r²SCAN run on plattnerite (PbO₂) finished: cell length a = 4.999 angstrom, cell length c = 3.413 angstrom; vs lab value: a = 4.958, c = 3.388 Å (powder)
PBE+D3 run on tetragonal scheelite BiVO4 in I41/a finished: cell length a = 5.134 angstrom, cell length c = 11.670 angstrom; vs lab value: a = 5.147, c = 11.722 Å (tetragonal scheelite type)
RPBE run on lawrencite (FeCl₂) finished: cell length a = 3.616 angstrom, cell length c = 21.910 angstrom; vs lab value: a = 3.593, c = 17.58 Å (lawrencite, rhombohedral)
r²SCAN run on 1T-TiS₂ finished: cell length a = 3.431 angstrom, cell length c = 5.963 angstrom; vs lab value: a = 3.4, c = 5.7 Å (1T)
PBE+D3 run on CaFe₄Sb₁₂ skutterudite finished: cell length a = 9.078 angstrom; vs lab value: a = 9.171 Å (skutterudite)
B3LYP run on cubic In₂O₃ finished: cell length a = 10.241 angstrom; vs lab value: a = 10.117 Å (bixbyite)
PBE+U run on B1 SmTe, 4f states included as valence states finished: cell length a = 6.650 angstrom; vs lab value: a = 6.594 Å (cubic)
PBE run on C15 HfV₂ finished: cell length a = 7.319 angstrom; vs lab value: a = 7.386 Å (cubic)
revPBE run on rock-salt ThC in Fm-3m finished: cell length a = 5.369 angstrom; vs lab value: a = 5.338 Å (NaCl type)
r²SCAN run on tetragonal CeC₂ in No. 139 finished: cell length a = 3.812 angstrom, cell length c = 6.394 angstrom; vs lab value: a = 3.878, c = 6.488 Å
r2SCAN+rVV10 run on AlB2-type CrB₂ in No. 191 finished: cell length a = 2.961 angstrom, cell length c = 3.072 angstrom; vs lab value: a = 2.97, c = 3.074 Å (AlB2 type)
rVV10 run on D024 TiPd₃ finished: cell length a = 5.591 angstrom, cell length c = 9.135 angstrom; vs lab value: a = 5.48, c = 8.96 Å (D0_24)
optB88-vdW run on K₃Mo₁₀O₃₀ in No. 12 finished: cell length a = 18.325 angstrom, b = 7.579 angstrom, cell length c = 9.938 angstrom, β = 117.84 degrees
r2SCAN+D4 run on BaCuB2O5 in C2 finished: cell length a = 6.473 angstrom, b = 9.147 angstrom, cell length c = 3.981 angstrom, β = 96.15 degrees; vs lab value: a = 6.485, b = 9.165, c = 3.971 Å (on the paper's own axes)
vdW-DF3-opt2 run on rock-salt TiC finished: cell length a = 4.312 angstrom; vs lab value: a = 4.328 Å (face-centred cubic)
BLYP run on orthorhombic GeS2 in Fdd2 (remark: it relaxed far from the starting structure) finished: cell length a = 11.226 angstrom, b = 23.677 angstrom, cell length c = 8.804 angstrom; vs lab value: a = 11.66, b = 22.34, c = 6.86 Å (diffraction, on the paper's own axes)
RPBE run on pyrite-type RhSe₂ finished: cell length a = 6.130 angstrom; vs lab value: a = 6.002 Å (pyrite)
PBEsol run on helvite (Be₃Mn₄Si₃O₁₂S) finished: cell length a = 8.217 angstrom; vs lab value: a = 8.291 Å (helvite)
RPBE run on NaLuS₂ in No. 166 finished: cell length a = 3.952 angstrom, cell length c = 20.388 angstrom; vs lab value: a = 3.891 Å (X-ray diffraction)
r2SCANh run on montebrasite (LiAl(PO₄)(OH)) finished: cell length a = 5.021 angstrom, b = 5.177 angstrom, cell length c = 7.022 angstrom, α = 106.55 degrees, β = 109.37 degrees, unit-cell parameter γ = 97.88 degrees; vs lab value: a = 5.18, b = 7.15, c = 5.04 Å (triclinic montebrasite, structure determination from earlier work, on the paper's own axes)
BLYP run on o-LiBH₄ (remark: it relaxed far from the starting structure) finished: cell length a = 8.675 angstrom, b = 4.446 angstrom, cell length c = 5.896 angstrom
HSE06+D3 run on 312 MAX phase Ti₃GeC₂ finished: cell length a = 3.029 angstrom, cell length c = 17.520 angstrom; vs lab value: a = 3.07, c = 17.76 Å
r2SCAN+rVV10 run on paraelectric SbSI in No. 62 finished: cell length a = 8.633 angstrom, b = 4.087 angstrom, cell length c = 10.227 angstrom; vs lab value: a = 8.52, b = 4.1, c = 10.13 Å (diffraction, on the paper's own axes)
revTPSS run on half-Heusler ErPdBi finished: cell length a = 6.599 angstrom; vs lab value: a = 6.595 Å (300 K, powder X-ray diffraction)
HSE06 run on SrGe2 in P-3m1 finished: cell length a = 4.136 angstrom, cell length c = 5.161 angstrom; vs lab value: a = 4.104, c = 5.165 Å (experimental value quoted from Evers et al.)
optB88-vdW run on red bronze KMo₃O₉ finished: cell length a = 14.341 angstrom, b = 7.716 angstrom, cell length c = 6.415 angstrom, β = 92.47 degrees
revPBE run on delafossite CuAlO₂ in No. 166 finished: cell length a = 2.903 angstrom, cell length c = 17.205 angstrom; vs lab value: a = 2.86, c = 16.94 Å (3-layer polytype, powder)
RPBE run on monticellite (CaMgSiO₄) in No. 62 finished: cell length a = 11.365 angstrom, b = 6.498 angstrom, cell length c = 4.916 angstrom; vs lab value: a = 11.105, b = 6.381, c = 4.821 Å (diffraction, on the paper's own axes)
rev-vdW-DF2 run on KH3Se2O6 in Pbcn finished: cell length a = 16.004 angstrom, b = 6.204 angstrom, cell length c = 6.322 angstrom
r²SCAN run on BaIrO3 in Pm-3m finished: cell length a = 4.027 angstrom; vs lab value: a = 4.101 Å (diffraction)
BLYP run on Sr₂SnS₃F₂ in No. 62 finished: cell length a = 6.122 angstrom, b = 19.371 angstrom, cell length c = 6.156 angstrom; vs lab value: a = 5.936, b = 18.842, c = 5.949 Å (diffraction, on the paper's own axes)
LDA run on KSb in No. 14 finished: cell length a = 6.986 angstrom, b = 6.807 angstrom, cell length c = 13.043 angstrom, β = 115.11 degrees; vs lab value: a = 7.156, b = 6.917, c = 13.355 Å (diffraction, on the paper's own axes)